[HSE06] ruthenium nickel boride Ru₂NiB₂ (P4/mbm, no. 127), Pt(Ni), 1 in 8: density of electronic states g(E) within roughly 0.4 eV on either side of the Fermi level = 0.434 states/eV per atom
[HSE06] Zr2TaMoC4 (R3m) (remark: doubtful: it includes the strain energy of another functional's geometry): ΔEf = -0.7 eV/atom
[r2SCAN] Ba1 Co1 O7 P2 (P1̄, no. 2), Sb(P) (site 2 of 2), 1 in 8: total spin moment ms of the cell = 12 μB, largest on-site spin moment = 2.629 μB
[r2SCAN+rVV10] titanium copper oxide TiCu₃O₄ (Cm, no. 8), Ni(Cu) (3-fold site), 1 in 9: total spin moment ms of the cell = 1.995 μB, largest on-site spin moment = 1.722 μB
[PET-MAD-S 1.6 (machine-learned potential)] CaMgAu₂ intermetallic (R3̄m, no. 166), (112̄0) surface plane, 9.3 Å film: surface energy σ = 0.9 J/m^2
[HSE06] MgIrRhAl (F-43m), (110) surface, 8.5 Å film (remark: doubtful: it includes the strain energy of another functional's geometry): surface energy σ = 2.2 J/m^2
[PBEsol] Ba₃CaRh₈In₄ intermetallic (R3̄m, no. 166): calculated electronic band gap = 0.0 eV
[r2SCAN] As3 In5 P2 (C2, no. 5): volume per atom = 27 Å³ per atom
[r2SCAN+rVV10] Sr₂PdGa₁₀ intermetallic (I4/mmm, no. 139), (101) surface plane, 8.6 Å film: density of electronic states g(E) within roughly 0.2 eV on either side of the Fermi level = 0.391 states/eV per atom
[HSE06] C6 Ge2 Si3 Sn1 (P1, no. 1) (remark: doubtful: it includes the strain energy of another functional's geometry): ΔEf = 0.5 eV/atom
[SevenNet-l3i5 (machine-learned potential)] CuCN₂ (copper carbodiimide) (Cmcm, no. 63): ΔEf = 0.3 eV/atom
[HSE06] Ta3NbC4 (R-3m), Ti substituting for Ta (site 3 of 3), 5.56% Ti: density of electronic states g(E) within roughly 0.4 eV on either side of the Fermi level = 0.272 states/eV per atom
[WC] scandium zinc silicide Sc₃Zn₄Si₂ (P6̄2m, no. 189): calculated electronic band gap = 0.0 eV
[AM05] strontium palladium bismuth antimonide Sr₃Pd₄Bi₂Sb₂ (P3̄m1, no. 164): density of electronic states g(E) within roughly 0.4 eV on either side of the Fermi level = 0.363 states/eV per atom
[PBEsol] ZrW2O8 (C2/m): ρ = 5.217 g/cm³, mean NN distance = 1.828 angstrom, lattice constant a = 9.674 angstrom, cell length b = 6.029 angstrom, W–neighbour distance averaged over the 4 closest atoms = 1.806 angstrom; vs expt.: ZrW2O8 (cubic, P213): density = 5210 kg/m³
[HSE06] CaZrN2 (R-3m), neutral N vacancy, 28-atom cell: calculated largest spacing between adjacent energy levels near the Fermi level = 1.335 eV, calculated gap between the highest occupied and lowest unoccupied levels = 0.000 eV
[r2SCAN] strontium manganese oxide Sr₂Mn₂O₅ (Pbam, no. 55) (remark: not the ground state): largest on-site spin moment = 3.347 μB; vs expt.: ordered moment = 3.44 μB (for Mn, at 20 K, by neutron diffraction, on a powder)
[r2SCAN-L] GaAl4As2Sb3 (I-4m2) (remark: doubtful: it includes the strain energy of another functional's geometry): ΔEf = -0.3 eV/atom
[HSE06] Sn3Ge3Se5Te (P1), neutral Sn-on-Ge antisite (next to 6 Se), 36-atom cell, from the pure elements (remark: doubtful: it includes the strain energy of another functional's geometry): ΔEf = -0.5 eV
[r2SCAN] CSi7 (P-4m2), B substituting for Si (site 2 of 4), 1 in 28: lattice constant a = 3.603 angstrom, unit-cell edge length c = 10.43 angstrom, ⟨d⟩ from the doped site to its 4 NNs = 1.996 angstrom, ΔV_atom/V_atom = -2.461 %
[optPBE-vdW] CoPtCu4 (P-3m1): calculated electronic band gap = 0.0 eV
[HISS] BaMg2O3 (Immm), (100) surface, 5.3 Å film: calculated electronic band gap = 3.8 eV
[PET-MAD-S 1.6 (machine-learned potential)] palladium aluminum sulfide Pd₂AlS₃ (Cm, no. 8): Voigt–Reuss–Hill shear modulus = 29.45 GPa, VRH Young's modulus = 78.76 GPa, highest zone-center phonon frequency of the computed cell = 467.0 1/cm, VRH Poisson's ratio = 0.337, polycrystalline longitudinal sound velocity = 4.956 km s⁻¹, transverse elastic wave velocity in the polycrystal = 2.457 km s⁻¹
[HISS] Pb4 S1 Se2 Te1 (Cmmm, no. 65): calculated largest spacing between adjacent energy levels near the Fermi level = 0.832 eV, calculated gap between the highest occupied and lowest unoccupied levels = 0.832 eV